First-principles data

tetragonal LaAsSb (space group P4/nmm) was studied in r2SCAN meta-GGA, where its ΔHf equals -1.0 eV atom⁻¹.

Within PBEsol+DMFT, rhombohedral CsTcF₆ (space group R3̄m) is found to have a computed bandgap energy of 0.6 eV.

orthorhombic MgZr₆Al (space group Amm2) was studied in EAM (force field), where its cell volume per atom equals 22 Å3/atom.

Within HSE06 hybrid DFT, Cu4Ge2TeSSe4 (space group Cm) (-2% biaxial strain in the (010) plane) is found to have a computed bandgap energy of 1.0 eV.

Experiment gives unstrained CuNbO3 (phase not stated) a band gap of 2.0 eV (approximate). monoclinic CuNbO₃ (space group P2₁/c) (+1% (001) biaxial strain) was studied in HSE12s, where its computed bandgap energy equals 2.1 eV.

Mo2Re2S5TeSe2 (space group Pm) (+1.5% uniaxial strain along [100]) was studied in HSE06+D3(BJ), where its computed bandgap energy equals 0.0 eV.

Experimentally, unstrained CdO (rocksalt, Fm-3m) has a highest zone-centre phonon of 262 cm⁻¹ (infrared measurements). Within PET-OMat-S (machine-learned potential), wurtzite CdO ([112̄0] axis strained uniaxially by -2%) (remark: without LO-TO splitting) is found to have a top zone-centre optical mode of 432 cm-1.

Within DFT (PBEsol), Nb3Mo3GaGe (space group R3) (on the lattice of Nb3Mo3SnGe) is found to have a compression modulus of 181 GPa.

Within MS-B86bl, CsCl-type RhIn ([111] axis strained uniaxially by +1%) is found to have a DOS near EF (about ±0.2 eV) of 0.605 states/eV per atom, an avg. Fermi velocity vF of 3.699 10⁵ m/s, a strain energy of 0.915 meV/atom and a stress along the uniaxial loading direction (positive for tension) of 1.963 GPa.

Within r2SCAN meta-GGA, orthorhombic MgY₂O₄ (space group Cmce) is found to have a ΔHf of -3.5 eV atom⁻¹.

Within rVV10, trigonal Fe₂Ga₂S₅ (space group P3̄m1) (remark: not the ground state) is found to have a cell volume per atom of 19 Å3/atom.

Within DFT (PBEsol), trigonal Cs₂Li₄ReO₆ (space group P3̄m1) is found to have a ΔHf of -1.7 eV atom⁻¹.

orthorhombic Cr₃GaN (space group Cmcm) (in the unit cell of Ti₃GaN) was studied in DFT (PBEsol) (remark: doubtful), where its DOS near EF (about ±0.2 eV) equals 0.800 states/eV per atom, its spin polarization around the Fermi energy equals -9.50 % and its max. atomic spin moment ms equals 2.075 Bohr magnetons.

In experiments on unstrained ScGe2 (Cmcm), the band gap is 0 eV (a metal, no gap). orthorhombic ScGe₂ (space group Cmcm) (-2.4% (001) biaxial strain, out-of-plane dimension fixed) was studied in HISS, where its computed bandgap energy equals 0.0 eV.

Within PET-MAD-S 1.6+D3(BJ) (machine-learned potential), orthorhombic AlB₃N₂As₂ (space group Pmm2) is found to have a ΔHf of 0.1 eV atom⁻¹.

Within optB88-vdW, LaYSbAs (space group R3m) is found to have a ΔHf of -1.4 eV atom⁻¹.

VW3C2N2 (space group P3m1) was studied in DFT (PBEsol), where its computed bandgap energy equals 0.0 eV.

tetragonal Ti₂Pd₄Ni₂B (space group I4/mmm) was studied in DFT-LDA, where its DOS near EF (about ±0.2 eV) equals 1.613 states/eV per atom, its spin polarization around the Fermi energy equals 29.67 % and its max. atomic spin moment ms equals 0.550 Bohr magnetons.

MoPt2-type VNi₂ was studied in r2SCAN meta-GGA, where its DOS near EF (about ±0.2 eV) equals 0.832 states/eV per atom and its avg. Fermi velocity vF equals 3.580 10⁵ m/s.

Within N12-SX, tetragonal Cs₃Ag₂I (space group P4/mmm) ([100] axis strained uniaxially by -1.5%) is found to have a computed bandgap energy of 0.4 eV.

Within r2SCAN+rVV10, hexagonal Hf₃Zr₃FeSb₂ (space group P6̄2m) is found to have a computed bandgap energy of 0.0 eV.

Within DFT (PBEsol), C15 UAl₂ (remark: without LO-TO splitting) is found to have a top zone-centre optical mode of 451 cm-1.

Within DFT (PBEsol), tetragonal Gd₂O₃ (space group P4̄m2) is found to have a net magnetic moment μ of 2.8 Bohr magnetons per atom.

orthorhombic CdV₂O₆ (space group Amm2) was studied in DFT (PBEsol), where its θD^el equals 227.2 K.